First-principles data

HSE06@PBE gives ZB GaAs a theoretical smallest valence-to-conduction band gap at the same k-point of 0.853 eV. Measurements on it find a band gap of 1.42 eV (300 K, bulk). MACE-MPA-0 (machine-learned potential) gives Ca2TiSiO6 (space group P4/mmm) a heat of formation of -3.11 eV atom⁻¹. LDA gives CsRbAuInCl6 (space group F-43m) a heat of formation of -1.65 eV atom⁻¹. PET-OMAD-S+D3(BJ) (machine-learned potential) predicts that zirconium platinum sulfide (ZrPtS4) (space group P2/m) (+2% uniaxial strain along [010]) has an energy difference ΔE with respect to the unstrained lattice of 3.236 meV/atom and a uniaxial tensile stress (negative in compression) of 2.773 GPa. PBE predicts that scandium indium nitride (Sc5In3N8) (space group Pmm2) (+2.4% uniaxial strain along [010]) (remark: doubtful) has a hole conductivity effective mass (directional harmonic mean) of 0.597 m0. PET-MAD-S 1.6 (machine-learned potential) predicts that cadmium mercury zinc oxide (CdHg3Zn2O6) (space group P3m1) (at 6 GPa) has a volume of 14.3 Å³ per atom. PBEsol gives cubic perovskite SrFeO3 (spins alternating (111) planes) an electronic density of states near the Fermi level (within about 0.4 eV) of 0.383 states/eV per atom, a largest on-site spin moment of 2.719 μ_B and a ΔE relative to the FM-initialized calculation of 291.1 meV per Fe atom. In the lab, SrFeO3 (cubic perovskite, Pm-3m) shows an ordered moment of 2.96 μB (single crystal, for Fe, 2 K, single-crystal neutron diffraction). rev-vdW-DF2 predicts that 3R-MoS2 has a volume of 17.8 Å³ per atom. When it is measured, the volume is 17.73 Å³/atom (diffraction).